{"formula": "Ir₃O₁₄Pb₄Pt", "sg": "Pmna, #53", "xc": "r2SCAN", "volumetric mass density [g/cm^3]": 11.11, "energy above the lowest-energy combination of other phases [meV per atom]": -4, "cohesive energy (E_coh) [eV atom⁻¹]": 4.61, "N(EF) [per eV per atom]": 0.31}
{"formula": "MnO₃Ti-II", "xc": "HSE06", "net magnetization [μB/atom]": 0.00}
{"formula": "AlBeN₄PZn", "sg": "Pna2₁, #33", "xc": "r2SCAN", "modulus of elasticity in shear [GPa]": 140, "tensile modulus [GPa]": 344}
{"formula": "Cu₃In₄Ni₄Pt₄Sn₄", "sg": "Amm2, #38", "xc": "r2SCAN", "volumetric mass density [g/cm^3]": 11.11, "energy above the lowest-energy combination of other phases [meV per atom]": 75, "cohesive energy (E_coh) [eV atom⁻¹]": 4.29, "N(EF) [per eV per atom]": 0.38}
{"formula": "ordered Sn₀.₅Ge₀.₅S₂", "sg": "Pban, #50", "xc": "G0W0@r²SCAN", "calculated Eg^G₀W₀ [eV]": 2.50}
{"formula": "Zr6Pb3C4", "sg": "P-6m2", "case": "(0001) surface", "xc": "r2SCAN", "surface energy σ [J/m^2]": 0.30}
{"formula": "CsCu2VS4", "sg": "Ama2", "xc": "HSE06", "calculated energy gap [eV]": 2.16}
{"formula": "B₄CsO₆", "sg": "R3̄, #148", "xc": "r2SCAN", "ΔHf [eV atom⁻¹]": -2.44}
{"formula": "Cu₆Ge", "sg": "R3̄m, #166", "case": "(213̄7) slab", "xc": "r2SCAN", "surface energy σ [J/m^2]": 1.35}
{"formula": "Chevrel-phase Mo₆Se₈Sn", "xc": "r2SCAN", "elongation of the crystal's equilibrium form": 1, "flatness of the Wulff construction": 1, "largest {hkl} Wulff area fraction [%]": 72, "average surface energy of the equilibrium crystal shape [J/m^2]": 0.34, "E_form (5 nm NP) [eV atom⁻¹]": -0.510, "sphericity of the equilibrium crystal shape": 0.88}
{"formula": "Ag₁₁BeMg₄", "sg": "Amm2, #38", "xc": "r2SCAN", "ΔHf [eV atom⁻¹]": -0.06}
{"formula": "CsIn₂RbSb₂Te₂", "sg": "P2₁/c, #14", "xc": "r²SCAN+rVV10", "net magnetization [μB/atom]": 0.00}
{"formula": "N₅Na₂Y₂Zr₂", "sg": "P3̄m1, #164", "xc": "r²SCAN+rVV10", "K0 [GPa]": 87}
{"formula": "AgAu₃Pt₂", "sg": "Amm2, #38", "xc": "r2SCAN", "volumetric mass density [g/cm^3]": 18.07, "energy above the lowest-energy combination of other phases [meV per atom]": 39, "cohesive energy (E_coh) [eV atom⁻¹]": 4.08, "N(EF) [per eV per atom]": 0.41}
{"formula": "quadruple perovskite CaCu₃O₁₂V₄", "xc": "r2SCAN", "K0 [GPa]": 237}
{"formula": "Ga11Al12Ge2As23", "sg": "P3m1", "case": "(11-20) surface", "xc": "r2SCAN", "surface energy σ [J/m^2]": 0.79}
{"formula": "Al₇Cu₂₄Sc", "sg": "Fm3̄m, #225", "case": "(331) slab", "xc": "r2SCAN", "surface energy σ [J/m^2]": 1.69}
{"formula": "As₂Ca₃Cd₂Se₂", "sg": "Pnnm, #58", "xc": "a fit to the RPA's screening (on r²SCAN's bands)", "screening parameter [Å⁻¹]": 1.20}
{"formula": "NaLiCuP", "sg": "Pmn21", "case": "neutral Cu vacancy", "xc": "r2SCAN", "total magnetic moment change ΔM upon vacancy formation [μB]": 1}
{"formula": "SmOsGe", "sg": "I4/mmm", "xc": "r2SCAN", "remark": "4f levels left out", "calculated energy gap [eV]": 0.00}
{"formula": "CrLiTe₂", "sg": "P3̄m1, #164", "expt.": "ordered moment = 2.36 μB (for Cr, 4 K, neutron powder diffraction)", "xc": "r2SCAN", "maximum local moment m_max [μB]": 3.21, "net magnetization [T]": 0.00, "energy advantage of parallel spin alignment over the best alternative arrangement [meV per magnetic atom]": -3}
{"formula": "Ag₂O₇Ru₂", "sg": "Fd3̄m, #227", "xc": "r2SCAN", "net magnetization [μB/atom]": 0.15}
{"formula": "C₁₁Sc₉Ta₂Ti₂", "sg": "P1̄, #2", "xc": "r2SCAN", "ΔHf [eV atom⁻¹]": -0.70}
{"formula": "N₄YZr₃", "sg": "R3̄m, #166", "xc": "r2SCAN", "net magnetization [μB/atom]": 0.00}